Simulation summary

crystal; space group; functional; result; expt.
AgUCl4; P3, trigonal; r2SCAN+rVV10; calculated smallest direct band-gap energy Eg,dir 1.33 eV; -
SnMoF5; C2/c, monoclinic; r2SCAN+U; calculated smallest direct band-gap energy Eg,dir 3.72 eV; -
CsNaPtAs2; Cmcm, orthorhombic; HSE; calculated smallest direct band-gap energy Eg,dir 1.18 eV; -
BaMgAsF; P4/nmm, tetragonal; HSE; calculated smallest direct band-gap energy Eg,dir 2.20 eV; -
Cs3Cd2F7; P21/m; HSE; calculated smallest direct band-gap energy Eg,dir 6.32 eV; -
ZnS2O7; P-1, triclinic; r²SCAN; calculated smallest direct band-gap energy Eg,dir 5.64 eV; -
Mg2SiS4; I-42m, tetragonal; r²SCAN; calculated smallest direct band-gap energy Eg,dir 4.41 eV; -
InRhS3; R-3, rhombohedral; r2SCANh; "calculated smallest direct band-gap energy Eg,dir 1.77 eV; calculated density 5.47 g/cm3; energy relative to the most stable decomposition products 50 meV per atom"; -
Ba2AsCl; Fd-3m, cubic; HSE; calculated smallest direct band-gap energy Eg,dir 1.69 eV; -
K3NiO2(O2); P-1, triclinic; r2SCAN+U; calculated smallest direct band-gap energy Eg,dir 0.18 eV; -
KTcO(AsO4); C2/c, monoclinic; HSE; "calculated smallest direct band-gap energy Eg,dir 2.52 eV; calculated density 4.56 g/cm3"; -
Rb2Pt3Se4; Fddd, orthorhombic; HSE; calculated smallest direct band-gap energy Eg,dir 2.25 eV; -
MgScBS4; Pnma, orthorhombic; r2SCANh; "calculated smallest direct band-gap energy Eg,dir 2.15 eV; calculated density 2.55 g/cm3; energy relative to the most stable decomposition products 71 meV per atom"; -
Ag2BaGeSe4; I222, orthorhombic; HSE; calculated smallest direct band-gap energy Eg,dir 0.92 eV; band gap = 1.57 eV (298 K, diffuse reflectance)
pyrite-type SiO2; -; HSE; calculated smallest direct band-gap energy Eg,dir 6.47 eV; SiO2 (P42/mnm): optical gap = 8.75 eV (single crystal, 290 K, optical absorption threshold)
Rb2CuFeCl6; I4/mmm, tetragonal; HSE; "calculated smallest direct band-gap energy Eg,dir 1.76 eV; calculated density 3.30 g/cm3"; -